Calculated properties

Within PBEsol, BaSrHf2S6 (P-6m2) is found to have a volume per atom of 24 Å3/atom.
AgZr2 (I4/mmm, #139) was studied in PET-OMAD-S (machine-learned potential), where its volume per atom equals 21 Å3/atom. In the lab, it shows a volume of 21.08 Å³/atom (diffraction).
Within PBEsol, Cr3Si-type Mo3Pt is found to have a volume per atom of 15 Å3/atom. Measurements on Mo3Pt (Pm-3n) find a volume of 15.50 Å³/atom (diffraction).
bcc Mo was studied in r²SCAN, where its volume per atom equals 16 Å3/atom. In experiments on it, the volume is 15.59 Å³/atom (diffraction).
Within GFN1-xTB (tight binding), SnSi7Ge8 (P-4m2, #115) is found to have a volume per atom of 24 Å3/atom.
Cu5Ni2Pt (Pm, #6) (under an applied pressure of 6 GPa) was studied in PBEsol, where its volume per atom equals 11 Å3/atom.
In2GaAs3 (P3m1, #156) was studied in SevenNet-l3i5 (machine-learned potential), where its volume per atom equals 28 Å3/atom.
Within PET-MAD-S 1.6 (machine-learned potential), vacancy-ordered double perovskite Cs2WCl6 is found to have a volume per atom of 30 Å3/atom. Experimentally, it has a volume of 29.87 Å³/atom (293 K, diffraction).
Within PBE, Cd3MgSe2Te2 (P3m1, #156) is found to have a volume per atom of 32 Å3/atom.
Within PBE, LaLuTa2O8 (C2, #5) (under biaxial strain of -1% in the (001) plane) is found to have a volume per atom of 13 Å3/atom.
GeSiCSn (R3m, #160) (under biaxial strain of -2.4% in the (10-10) plane) was studied in PBE, where its volume per atom equals 19 Å3/atom.
Within PBE+D3(BJ), Sr2CuO2Br2 (I4/mmm) is found to have a volume per atom of 19 Å3/atom. Measurements on Sr2CuO2Br2 (I4/mmm) find a volume of 19.50 Å³/atom (diffraction).
HfW2TiO8 (Pmmm, #47) (under biaxial strain of -0.8% in the (010) plane) was studied in PBE, where its volume per atom equals 12 Å3/atom.
Within EAM (force field), FePtNi (P3m1, #156) (under biaxial strain of -2% in the (0001) plane) is found to have a volume per atom of 12 Å3/atom.
MnFe5Co (Cm, #8) was studied in MEAM (force field), where its volume per atom equals 12 Å3/atom.
Within PBEsol, CaYScTe2Se2 (P2/m, #10) is found to have a volume per atom of 29 Å3/atom.